First-principles data

## Cd2Sb2O7 (space group Fd-3m)
DFT-PBEsol results
bulk modulus: 169 GPa

## V6PN2 (space group P-31m)
MACE-MPA-0 (machine-learned potential) results
bulk modulus: 201 GPa

## hexagonal Sr₃SSe₂ (space group No. 187), cell parameters taken from Ca₃SSe₂
DFT-PBE results
bulk modulus: 82 GPa

## orthorhombic ordered Sn₀.₅Si₀.₅O₂ (space group No. 51)
rigid-ion Morse (force field) results
bulk modulus: 97 GPa

## cubic ZnS
PET-OMAD-S (machine-learned potential) results
bulk modulus: 76 GPa
expt.: bulk modulus = 77.6 GPa (zincblende)

## tetragonal InBP₂ (space group No. 115)
SevenNet-0 (machine-learned potential) results
bulk modulus: 77 GPa

## 2H-WS₂
DFT (LDA) results
bulk modulus: 73 GPa
expt.: bulk modulus = 61 GPa

## trigonal Tl₄HfSnF₁₂ (space group No. 164)
MACE-MPA-0 (machine-learned potential) results
bulk modulus: 24 GPa

## trigonal MoSi₄C₅ (space group No. 156)
GFN1-xTB (tight binding) results
bulk modulus: 171 GPa

## trigonal ordered Zn₀.₅Hg₀.₅Se₀.₅Te₀.₅ (space group No. 156)
DFT-PBE results
bulk modulus: 40 GPa

## hexagonal ordered Si₀.₅Ge₀.₅ (space group No. 194)
DFT-PBEsol results
bulk modulus: 85 GPa

## cubic KCdF₃
DFT (r2SCAN) results
bulk modulus: 66 GPa

## cubic Ba₂RuNbO₆ (space group No. 225)
SevenNet-l3i5 (machine-learned potential) results
bulk modulus: 166 GPa

## trigonal AlBNSb (space group No. 156)
DFT (LDA) results
bulk modulus: 121 GPa

## tetragonal FePt₂Pd (space group No. 123)
DFT-PBEsol results
remark: not the ground state
bulk modulus: 237 GPa

## rock-salt SnTe
DFT (LDA) results
bulk modulus: 49 GPa
expt.: bulk modulus = 43.3 GPa (cubic, single crystal, 250 K, from single-crystal elastic constants)

## half-Heusler MgAuSn
DFT-PBE results
bulk modulus: 68 GPa

## rhombohedral ordered ZnS₀.₅Te₀.₅ (space group No. 160)
Stillinger-Weber (force field) results
bulk modulus: 95 GPa

## orthorhombic WRe₃B₈ (space group No. 44)
PET-OMAD-S (machine-learned potential) results
bulk modulus: 317 GPa

## Al2NAs (space group P3m1), on the lattice of Al2NP
DFT-PBE results
bulk modulus: 127 GPa

## monoclinic CuNi₃Sn₂Bi (space group No. 8)
PET-OMat-S (machine-learned potential) results
bulk modulus: 96 GPa

## CuAu-type In₀.₅Ga₀.₅As
DFT-PBE results
bulk modulus: 54 GPa

## TiTaC2 (space group P4/mmm)
DFT-PBEsol results
bulk modulus: 309 GPa

## trigonal B₂NP (space group No. 156)
PET-OMat-S (machine-learned potential) results
bulk modulus: 210 GPa

## hexagonal In₂Mn₂N₃Cl₃ (space group No. 187)
PET-OMat-S (machine-learned potential) results
bulk modulus: 66 GPa

## monoclinic Fe₃Pd₅ (space group No. 6)
MACE-MPA-0 (machine-learned potential) results
bulk modulus: 152 GPa

## Al3As2Sb (space group P3m1)
DFT-PBEsol results
bulk modulus: 64 GPa

## cubic ScN
DFT (LDA) results
bulk modulus: 219 GPa
expt.: bulk modulus = 221 GPa (powder, synchrotron XRD in a diamond anvil cell to 53.9 GPa)

## pyrite-type NiAs2 (space group Pa-3)
DFT-PBE results
bulk modulus: 115 GPa

## body-centered cubic Mo
DFT-PBEsol results
bulk modulus: 282 GPa
expt.: bulk modulus = 273 GPa (bcc, powder, 300 K, synchrotron XRD in diamond anvil cell)

## monoclinic Au₁₀CdSn (space group No. 5)
SevenNet-l3i5 (machine-learned potential) results
bulk modulus: 112 GPa

## tetragonal Cs₂AuAsCl₆ (space group No. 123)
PET-MAD-S 1.6 (machine-learned potential) results
bulk modulus: 27 GPa